Simulation summary

- orthorhombic ZrSrO3 (space group Pnma), +3% biaxial strain in the (100) plane: HSE06 lattice constant a 5.696 Å, lattice constant b 8.437 Å, lattice constant c 5.952 Å, density 5.268 g/cm³, mean distance to the nearest neighbour 2.203 Å, shortest distance from Sr to its first shell of neighbours 2.586 Å; vs experiment: ZrSrO3 (perovskite, Pnma): a = 4.101 Å (on the paper's own axes); unstrained ZrSrO3 (Pnma): density 5.48 g/cm³
- pyrite PtN2, -1% biaxial strain in the (111) plane: HSE06 lattice constant a 4.765 Å, density 13.70 g/cm³, mean distance to the nearest neighbour 1.626 Å, shortest distance from N to its first shell of neighbours 1.412 Å, longest distance from N to its first shell of neighbours 1.415 Å, strain normal to the (111) plane 0.862 %; vs experiment: unstrained PtN2 (Pa-3): a = 4.804 Å (synchrotron X-ray diffraction)
- VMo2WSe8 (space group P3m1): rVV10 lattice constant a 3.360 Å, lattice constant c 26.11 Å, density 6.886 g/cm³, mean distance to the nearest neighbour 2.559 Å
- HfSc5N5 (space group C2/m), at 6 GPa: r²SCAN lattice constant a 10.02 Å, lattice constant b 4.458 Å, lattice constant c 6.317 Å, density 5.879 g/cm³, mean distance to the nearest neighbour 2.193 Å, shortest distance from Hf to its first shell of neighbours 2.222 Å
- C6H3Cl3 (space group C2/c), at 2 GPa: HSE06+D3 lattice constant a 9.174 Å, lattice constant b 10.93 Å, lattice constant c 6.740 Å, density 1.925 g/cm³, mean distance to the nearest neighbour 1.312 Å, shortest distance from H to its first shell of neighbours 1.080 Å
- C6FI2N3O6 (space group C2): HSE06+D3 lattice constant a 11.07 Å, lattice constant b 8.756 Å, lattice constant c 6.378 Å, density 2.608 g/cm³, mean distance to the nearest neighbour 1.372 Å, β of the conventional cell 96.00 °
- Cu3CdTi8 (space group C2/m), +1.2% uniaxial strain along [001]: r²SCAN lattice constant a 8.330 Å, lattice constant b 8.303 Å, lattice constant c 5.951 Å, density 5.912 g/cm³, mean distance to the nearest neighbour 2.740 Å, shortest distance from Ti to its first shell of neighbours 2.712 Å
- Cd2OTe (space group I-42d): r²SCAN lattice constant a 5.809 Å, lattice constant c 11.37 Å, density 6.378 g/cm³, mean distance to the nearest neighbour 2.382 Å, shortest distance from Cd to its first shell of neighbours 2.229 Å, longest distance from Cd to its first shell of neighbours 2.229 Å
- VMn2S4 (space group C2/m): PBEsol lattice constant a 11.98 Å, lattice constant b 3.209 Å, lattice constant c 5.846 Å, density 4.812 g/cm³, mean distance to the nearest neighbour 2.291 Å, β of the conventional cell 117.4 °
- ZrCo5NiGe6 (space group Cmm2), -1% biaxial strain in the (010) plane: r²SCAN lattice constant a 5.036 Å, lattice constant b 8.723 Å, lattice constant c 7.656 Å, density 8.693 g/cm³, mean distance to the nearest neighbour 2.421 Å, shortest distance from Ge to its first shell of neighbours 2.391 Å
- AlGa7Te3Se5 (space group P3m1), +1.5% biaxial strain in the (0001) plane: r2SCAN+D3(BJ) lattice constant a 3.935 Å, lattice constant c 32.53 Å, density 4.920 g/cm³, mean distance to the nearest neighbour 2.497 Å, shortest distance from Te to its first shell of neighbours 2.624 Å, longest distance from Te to its first shell of neighbours 2.627 Å
- MgHf4N2S (space group P-6m2): r²SCAN lattice constant a 3.267 Å, lattice constant c 13.55 Å, density 10.58 g/cm³, mean distance to the nearest neighbour 2.399 Å
- SnCdCu2Te4 (space group I-42m), -2.4% biaxial strain in the (110) plane: r²SCAN lattice constant a 6.246 Å, lattice constant c 12.08 Å, density 6.128 g/cm³, mean distance to the nearest neighbour 2.617 Å, shortest distance from Te to its first shell of neighbours 2.552 Å, longest distance from Te to its first shell of neighbours 2.825 Å; vs experiment: unstrained SnCdCu2Te4 (stannite, I-42m): density 6.127 g/cm³ (300 K, X-ray); unstrained SnCdCu2Te4 (tetragonal, I-42m): a = 6.198, c = 12.256 Å
- W5Ta4Ti (space group P4/mmm): r²SCAN lattice constant a 3.223 Å, lattice constant c 16.06 Å, density 16.84 g/cm³, mean distance to the nearest neighbour 2.785 Å
- Sn5Se6 (space group R-3m), +2% biaxial strain in the (0001) plane: r2SCAN+rVV10 lattice constant a 4.190 Å, lattice constant c 58.65 Å, density 5.962 g/cm³, mean distance to the nearest neighbour 2.850 Å, shortest distance from Sn to its first shell of neighbours 2.786 Å, longest distance from Sn to its first shell of neighbours 3.181 Å
- MoO3 (space group Cmcm), +1.6% biaxial strain in the (100) plane: r2SCAN+rVV10 lattice constant a 3.740 Å, lattice constant b 14.18 Å, lattice constant c 3.792 Å, density 4.752 g/cm³, mean distance to the nearest neighbour 1.797 Å, shortest distance from O to its first shell of neighbours 1.668 Å; vs experiment: unstrained MoO3 (Pnma): density 4.69 g/cm³ (298 K)